Simulation summary

| Compound | Symmetry | Case | Functional | Remark | Result | experiment |
|---|---|---|---|---|---|---|
| caesium hexachloroplumbate(IV) | No. 225 | -2.4% equibiaxial strain in (001) | DFT (PBEsol) | - | cell volume per atom 31 Å³ per atom | unstrained Cs2PbCl6 (Fm-3m): volume 31.57 Å³/atom (diffraction) |
| hexagonal nickel monoantimonide | - | - | PET-OMat-S (machine-learned potential) | - | cell volume per atom 17 Å³ per atom | volume 17.22 Å³/atom (diffraction) |
| Zr | Fm-3m | - | PET-OMAD-S (machine-learned potential) | - | stiffness matrix element C11 77.03 GPa; stiffness matrix element C12 82.62 GPa; stiffness matrix element C44 31.80 GPa | - |
| matlockite-type BaFCl | No. 129 | - | DFT (PBEsol) | without LO-TO splitting | highest-frequency Γ mode without LO–TO splitting 284 1/cm | - |
| NiSi3P4 | No. 121 | -1% equibiaxial strain in (001) | DFT-LDA | - | computed smallest valence-to-conduction band gap at the same k-point 0.507 eV | - |
| YGaN2 | No. 115 | biaxially strained by +1.5% in the (110) plane, cell otherwise fixed | PW91 | - | hole effective mass (harmonic mean over directions) 1.553 m₀; energy difference ΔE with respect to the unstrained lattice 5.348 meV/atom; half-trace of the in-plane stress tensor (compression negative) 3.687 GPa | - |
| RbLaO2 | No. 166 | at p = 7.5 GPa | AM05 | - | cell volume per atom 18 Å³ per atom | RbLaO2 (R-3m) at ambient pressure: volume 19.82 Å³/atom (diffraction) |
| HfWVC2 | No. 160 | - | DFT (PBEsol) | - | lowest q = 0 optical phonon frequency ν_opt (minus sign if imaginary) 102.2 1/cm; ρph(300 K) in the ab plane 20.58 μΩ-cm; ρph(300 K) along c 19.71 μΩ-cm; λe-ph 0.341; electronic mean free path at T = 300 K 8.092 nm | - |
| HfAu2Sn | No. 225 | - | DFT (PBEsol) | - | lowest q = 0 optical phonon frequency ν_opt (minus sign if imaginary) 83.37 1/cm | - |
| zinc-blende aluminium antimonide | - | at p = 4 GPa | DFT (PBEsol) | - | modulus of rigidity (Hill average) 29.13 GPa; E_Hill 76.83 GPa; stiffness matrix element C11 96.54 GPa; stiffness matrix element C12 57.64 GPa; stiffness matrix element C44 38.19 GPa | AlSb (F-43m) at ambient pressure: shear modulus 33 GPa (polycrystal, 298 K), C11 87.7 GPa; AlSb (cubic, F-43m) at ambient pressure: C12 43.4 GPa; AlSb (sphalerite, F-43m) at ambient pressure: C44 41.55 GPa (300 K, ultrasonic wave propagation); AlSb (zincblende, F-43m) at ambient pressure: Young's modulus 79.4 GPa (isotropic polycrystal average) |
| Sn3PbO8 | Immm | - | DFT (PBEsol) | - | average bond length from Sn to its 6 closest atoms 2.078 Å | - |
| sinoite (disilicon dinitride oxide) | - | - | DFT (r2SCAN) | - | hole effective mass (harmonic mean over directions) 2.373 m₀ | - |
| TiTa2NbGe4 | No. 119 | - | DFT-LDA | - | electronic density of states near the Fermi level (within about 0.2 eV) 0.690 states/eV per atom | - |
| cubic zinc monosulfide | - | applied [001]–[110] shear of +6.75% | HSE06@PBE | - | computed bandgap 3.1 eV | unstrained ZnS (cubic, F-43m): band gap 3.8 eV (single crystal) |
| TaNbMo2 | Fm-3m | - | DFT (r2SCAN) | - | electronic density of states near the Fermi level (within about 0.2 eV) 0.583 states/eV per atom; average Fermi velocity 7.974 10⁵ m/s; modulus of rigidity (Hill average) 78.66 GPa; E_Hill 212.1 GPa; stiffness matrix element C11 392.6 GPa; stiffness matrix element C12 153.1 GPa | - |
| Mo2CAl | No. 187 | at the lattice parameters of Mo2CSi | DFT (r2SCAN) | - | electron-phonon resistivity at 300 K 35 μΩ-cm | - |
| B3 aluminum monophosphide | - | - | LDA (VWN) | - | computed bandgap 1.5 eV | band gap 2.45 eV (300 K, indirect absorption edge) |
| Na2HgSe2 | No. 139 | - | DFT (PBEsol) | without LO-TO splitting | highest-frequency Γ mode without LO–TO splitting 257 1/cm | - |
| VAl2 | No. 191 | - | DFT (r2SCAN) | - | in-plane ρ0 × λ (⊥ c) 12.18 10⁻¹⁶ Ω m²; (ρλ)_c 10.16 10⁻¹⁶ Ω m² | - |
| rock-salt barium monotelluride | No. 225 | - | PBE0@PBE | - | computed smallest valence-to-conduction band gap at the same k-point 3.286 eV | - |
| CaAl2Si2 | No. 164 | - | DFT (PBEsol) | - | unit-cell parameter a 4.129 Å; lattice parameter c 6.976 Å; ρ 2.422 g/cm3; average distance from each atom to its closest neighbor 2.600 Å | a = 4.13, c = 7.145 Å (single crystal, single-crystal X-ray diffraction) |
| A15 Mo3Al | - | at the lattice parameters of Mo3Ga | BLYP | - | electronic density of states near the Fermi level (within about 0.2 eV) 0.494 states/eV per atom | - |
| Ga3N2P | No. 156 | - | DFT (PBE) | - | cell volume per atom 15 Å³ per atom | - |
| rock-salt yttrium monosulphide | - | - | PET-OMat-S (machine-learned potential) | without LO-TO splitting | highest-frequency Γ mode without LO–TO splitting 282 1/cm | - |